Calculated properties

- Sc2HfRu2 [P-3m1, no. 164]: PBEsol elastic stiffness coefficient c33 144.1 GPa, elastic stiffness coefficient c44 52.99 GPa, Hill-averaged Poisson ratio 0.358, polycrystalline longitudinal elastic wave velocity vl 4.637 km/s, polycrystalline transverse sound velocity 2.179 km/s, θD from elastic constants 273.8 K
- Lu4NbV3Si4 [I-42m, no. 121]: r²SCAN (remark: doubtful; without LO-TO splitting) ω_max(Γ) 363 1/cm
- TiIrCu [Cmcm]: PBEsol ΔHf -0.49 eV per atom
- Cs2SeN2 [R-3m, no. 166]: AM05 θD from elastic constants 150.4 K
- Pt6AuMn [Fm-3m, no. 225]: PBEsol (remark: not the ground state) spin polarisation near the Fermi level -7.27 %, G_Hill 77.22 GPa, polycrystalline Young's modulus (Hill) 209.8 GPa, elastic stiffness coefficient c11 317.5 GPa, elastic stiffness coefficient c12 211.5 GPa, elastic stiffness coefficient c44 99.39 GPa
- HfPd3Zn2 [P4/mmm, no. 123]: r²SCAN theoretical density 11.21 g/cm^3, mean nearest-neighbour (NN) spacing 2.706 Å, a-axis lattice constant 3.298 Å, cell parameter along the c axis 8.559 Å, average of the 12 shortest interatomic distances from the Hf site 2.893 Å
- rocksalt CdSe, at 2 gigapascals: PBEsol bulk modulus K 81 GPa [measured: CdSe (6-coordinate, Fm-3m): bulk modulus = 74 GPa (high-pressure phase)]
- Ti2Si5C7 [R3m, no. 160]: PBEsol elastic stiffness coefficient c33 418.1 GPa, elastic stiffness coefficient c44 38.87 GPa, Hill-averaged Poisson ratio 0.311, polycrystalline longitudinal elastic wave velocity vl 9.623 km/s, polycrystalline transverse sound velocity 5.037 km/s, θD from elastic constants 753.3 K
- rock-salt GaN [Fm-3m]: TM computed bandgap 0.78 eV [measured: GaN (P63mc): band gap = 3.39 eV (bulk)]
- NaLiTeO4 [I-4], +2.4% uniaxial strain along [110]: B3LYP lowest zone-center optical phonon frequency (negative if imaginary) 143.6 1/cm
- PtRhCuAl3 [I4/mmm, no. 139]: HSE06 near-Fermi-level density of states (DOS, window half-width ≈ 0.4 eV) 0.301 states/eV per atom, highest Γ-point phonon frequency of the simulation cell 338.0 1/cm
- BeZnGe2N4 [I-4, no. 82]: r²SCAN total (electronic + ionic) dielectric constant 9.7
- Cs2HgSnS4 [C2, no. 5]: LAK electron effective mass m* 0.43 m₀
- CuCd2InSe4 [Cm], +2% biaxial strain in the (010) plane: HSE06 computed Eg (direct) 0.562 eV [measured: unstrained CuCd2InSe4 (alloy, F-43m): band gap = 1.05 eV]
- trigonal In2S3: HSE06 computed Eg (direct) 1.986 eV [measured: In2S3 (β, I41/amd): smallest direct gap = 2.03 eV (300 K, optical)]
- LaYCu2Ga2 [P-3m1, no. 164]: PBEsol elastic stiffness coefficient c33 97.62 GPa, elastic stiffness coefficient c44 29.74 GPa, ħω_p (directional average) 3.527 eV, ωp (basal plane) 3.546 eV, unscreened plasma frequency along c 3.488 eV, orientationally averaged ρλ figure of merit 16.41 10⁻¹⁶ Ω m²